formula  symmetry  case  theory  remark  calculated VBM–CBM gap [eV]  measured
SiC  P3m1  -  DFT (PBE)  -  1.7  SiC (α (wurtzite), P63mc): band gap = 3.3 eV (indirect)
NaPt3Al  #191  -  DFT (PBE)  -  0.0  -
InGaAsN  #24  -  DFT (PBEsol)  -  0.0  -
AlB3N4  C2/m  -  r2SCAN+rVV10  -  3.2  -
rock-salt zirconium nitride  -  at 2 GPa  TPSS  -  0.0  ZrN (NaCl type, Fm-3m) at ambient pressure: band gap = 0 eV (a metal, no gap)
tantalum arsenide (TaAs)  #109  with the lattice vectors of TaP  DFT (PBEsol)  -  0.0  -
CuAlGeSe4  #82  +1% isotropic strain within the (100) plane  vdW-DF-C09  -  1.0  unstrained CuAlGeSe4 (tetragonal): band gap = 2.25 eV
tantala (Ta2O5)  #25  +1.6% isotropic strain within the (001) plane  DFT-LDA  -  1.9  unstrained Ta2O5 (phase not stated): band gap = 3.9 eV
HfZrSn2Se8  -  sheet, -1.2% uniaxial strain along a shortest lattice vector  HSE06 hybrid DFT  doubtful: the step to a band edge, which was taken from another method's bands, may not hold here  0.0  -
wurtzite AlP  P63mc  -  PBE0@PBE  -  3.3  AlP (zinc blende, F-43m): band gap = 2.43 eV (298 K)
Al3As2Sb  #156  -4.5% isotropic strain within the (11-20) plane  PBE0@PBE  -  1.3  -
SiZrO4  Cmmm  at 3 GPa  PBE0@PBE  -  4.2  SiZrO4 (amorphous) at ambient pressure: band gap = 6.0 eV
In8Te2Se5S  -  nanosheet, in-plane uniaxial ε = +1.5%, ⊥ shortest lattice translation  PBE+D3(BJ)  -  1.4  -
thallium bismuth sulfide (TlBiS2)  #187  -  DFT (PBEsol)  -  0.0  TlBiS2 (R-3m): band gap = 0.4 eV
HfZrTi2Si8  Amm2  -2% biaxial strain in the (001) plane  DFT (PBEsol)  -  0.0  -
Sn2SeTe  #166  uniaxial strain ε = +4.5% along [1-100]  DFT (PBE)  -  0.0  -
zinc-blende sodium chloride  -  -  DFT (PBEsol)  -  4.8  NaCl (Fm-3m): band gap = 8.6 eV (298 K)
B2AsSb  #115  +2% (001) biaxial strain, out-of-plane dimension fixed  WC  -  0.8  -
tungsten disulfide (WS2)  #194  +4.5% (0001) biaxial strain, out-of-plane dimension fixed  DFT-LDA  -  0.4  WS2 (layered van der Waals crystal, P63/mmc): band gap = 1.4 eV (300 K, ionic liquid-gated ambipolar transistor transfer curves)
gold(I) bromide (AuBr)  -  nanosheet, in-plane uniaxial ε = +6%, ⊥ shortest lattice translation  DFT (PBEsol)  -  2.0  -
h-magnesium oxide  -  -2.4% isotropic strain within the (11-20) plane  HSE06@PBE  -  5.0  unstrained MgO (rock-salt, Fm-3m): band gap = 7.8 eV (approximate)
Sr2BiNbO6  #25  -  HSE06@PBE  -  2.7  -
AlB5N6  #38  -  HSE06 hybrid DFT  -  3.8  -
GeSi3C4  #160  at 20 GPa  GFN1-xTB (tight binding)  -  0.0  -